Calculated properties

Crystal	Symmetry	Case	Functional	Remark	Result	experiment
Hf3ZrO8	P-4m2	-0.8% biaxial strain in the (110) plane	GGA-PBE	-	electron effective mass 0.94 mₑ	-
Sr2CoTeO6	I4/m	-	GGA-PBEsol	-	theoretical density 6.153 g/cc; ⟨dNN⟩ 2.084 Å; lattice parameter along the a axis 5.549 Å; c 8.024 Å; average distance from the Co site to its 6 nearest neighbors 2.045 Å	-
perovskite BaSnO3	-	uniaxial ε_[001] = -1.5%, ε⊥ = 0	revPBE	-	electron effective mass 0.14 mₑ	BaSnO3 (cubic perovskite, Pm-3m): electron mass = 0.19 m_e (doped, film, 300 K, FTIR free carrier absorption with Hall carrier concentration)
trigonal W2Se3Te	P3m1	(0001) biaxial strain, ε∥ = +1%, ε⊥ = 0	GW (G0W0@PBE)	-	calculated E_gap 1.2 eV	-
monoclinic YInAl2O6	Cm	-	GGA-PBE	doubtful: it includes the strain energy of another functional's geometry	E_f -2.7 eV atom⁻¹	-
orthorhombic SbNbO4	Pnna	-	MACE-MPA-0 (machine-learned potential)	-	highest Γ-point phonon frequency of the simulation cell 873.9 cm⁻¹	-
trigonal InGa2P3	P3m1	-3.6% (11-20) biaxial strain	GGA-PBE	-	average volume per atom 22 Å³ per atom	-
monoclinic ScGaAl2N4	Pm	-	BLYP	-	E_f -1.4 eV atom⁻¹	-